HSE06 gives rhombohedral CdGaPS (No. 160) a calculated minimum vertical gap between the valence and conduction bands of 2.13 eV.
HSE06 predicts that orthorhombic Cs<sub>2</sub>SnTe<sub>4</sub> (No. 62) has a calculated minimum vertical gap between the valence and conduction bands of 1.25 eV.
HSE06 predicts that CuIn4AlSe8 (P-42m) has a calculated minimum vertical gap between the valence and conduction bands of 1.31 eV.
r²SCANh predicts that Bi6O8S (R-3) has a calculated minimum vertical gap between the valence and conduction bands of 3.28 eV, a calculated fundamental gap including spin–orbit effects of 2.73 eV, a ρ of 8.34 g cm⁻³ and a formation energy with respect to competing phases of 29 meV atom⁻¹.
HSE06 gives NaBaLaWO6 (Pnnn) a calculated minimum vertical gap between the valence and conduction bands of 4.15 eV, a calculated fundamental gap including spin–orbit effects of 4.09 eV, a ρ of 6.40 g cm⁻³ and a formation energy with respect to competing phases of 74 meV atom⁻¹.
HSE06 predicts that Ag2CdSiTeSe3 (Cm) has a calculated minimum vertical gap between the valence and conduction bands of 1.25 eV, a ρ of 5.48 g cm⁻³ and a formation energy with respect to competing phases of 39 meV atom⁻¹.
HSE06 predicts that trigonal ZnHfN<sub>2</sub> (No. 156) has a calculated minimum vertical gap between the valence and conduction bands of 3.73 eV and a calculated fundamental gap including spin–orbit effects of 3.30 eV.
r2SCAN predicts that MgHgCd2S4 (I-42m) has a calculated minimum vertical gap between the valence and conduction bands of 1.61 eV.
HSE06 gives triclinic SrAs<sub>2</sub>S<sub>4</sub> (No. 1) a calculated minimum vertical gap between the valence and conduction bands of 2.19 eV and a calculated fundamental gap including spin–orbit effects of 2.07 eV.
HSE06 gives monoclinic CuMnGaSe<sub>3</sub> (No. 8) a calculated minimum vertical gap between the valence and conduction bands of 1.43 eV and a calculated fundamental gap including spin–orbit effects of 1.43 eV.
HSE06 predicts that MgSn2O3 (Pnma) has a calculated minimum vertical gap between the valence and conduction bands of 2.04 eV.
Experimentally, BaPo (Fm-3m) has a density of 6.3 g/cm³ (halite type). HSE06 gives rock-salt barium polonide a calculated minimum vertical gap between the valence and conduction bands of 2.58 eV, a calculated fundamental gap including spin–orbit effects of 1.29 eV, a ρ of 6.19 g cm⁻³ and a formation energy with respect to competing phases of -269 meV atom⁻¹.
Experimentally, BaAg2SiS4 (I-42m) has a smallest direct gap of 2.7 eV (powder, diffuse reflectance) and a band gap of 2.2 eV (powder, diffuse reflectance). HSE06 gives BaAg2SiS4 (I-42m) a calculated minimum vertical gap between the valence and conduction bands of 2.50 eV and a calculated fundamental gap including spin–orbit effects of 2.00 eV.
HSE06 predicts that Mg3CdO4 (Cm) has a calculated minimum vertical gap between the valence and conduction bands of 3.41 eV, a ρ of 4.02 g cm⁻³ and a formation energy with respect to competing phases of 103 meV atom⁻¹.
HSE06 predicts that monoclinic InRuO<sub>4</sub> (No. 14) has a calculated minimum vertical gap between the valence and conduction bands of 1.90 eV.
HSE06 predicts that pyrite-type zinc diselenide (No. 205) has a calculated minimum vertical gap between the valence and conduction bands of 1.93 eV.